ordered In1.5Ga0.5O3 (R-3) was studied in hybrid DFT (HSE06), where its calculated bandgap energy equals 3.1 eV.

AgCd2AlTe4 (I-4) was studied in DD-RSH-CAM with spin-orbit coupling, where its calculated bandgap energy equals 1.8 eV.

In experiments on KClO4 (Pnma), the band gap is 6.0 eV (approximate value). cubic KClO4 was studied in hybrid DFT (HSE06), where its calculated bandgap energy equals 7.2 eV.

MgGe2O5 (Cmcm) was studied in DD-r2SCANH with spin-orbit coupling, where its calculated bandgap energy equals 5.9 eV.

Experiment gives Li2O2 (P63/mmc) an optical gap of 3.0 eV (powder, 295 K, UV/Vis diffuse reflectance). hexagonal Li2O2 was studied in DFT (r2SCAN), where its calculated bandgap energy equals 2.8 eV.

When Cd5Te4Se (alloy, F-43m) is measured, the band gap is 1.43 eV (photoluminescence). Within hybrid DFT (HSE06), Cd5Te4Se (P3m1) is found to have a calculated bandgap energy of 1.2 eV.

tetragonal SiS2 (I-42d) was studied in r2SCAN+rVV10, where its calculated bandgap energy equals 3.3 eV.

Within hybrid DFT (HSE06), PS2 (P21) is found to have a calculated bandgap energy of 2.4 eV.

Y2Ni12P7 (P-6) was studied in r2SCAN+rVV10, where its calculated bandgap energy equals 0.0 eV.

Within DFT (r2SCAN), Mo3Mn3B8 (Pmm2) is found to have a calculated bandgap energy of 0.0 eV.

Experiment gives MgSnO3 (phase not stated) an optical gap of 3.38 eV (film, direct allowed, spray-deposited from 1:1 Mg:Sn solution, annealed at 500 C, Tauc plot). Within hybrid DFT (HSE06), ilmenite-type MgSnO3 is found to have a calculated bandgap energy of 4.5 eV.

ordered Mg0.25Cd0.25Zn0.5S (I-42m) was studied in DFT (r2SCAN), where its calculated bandgap energy equals 2.6 eV.

kyanite-type Al2GeO5 was studied in DD-RSH-CAM with spin-orbit coupling, where its calculated bandgap energy equals 8.1 eV.

Within DFT (r2SCAN), PbLu2Se4 (Pnma) is found to have a calculated bandgap energy of 2.0 eV.

Within DFT (r2SCAN), YCrO3 (Pnma) is found to have a calculated bandgap energy of 2.5 eV.

Within r2SCAN+rVV10, Cd(H2PO2)2 (C2/c) is found to have a calculated bandgap energy of 5.2 eV.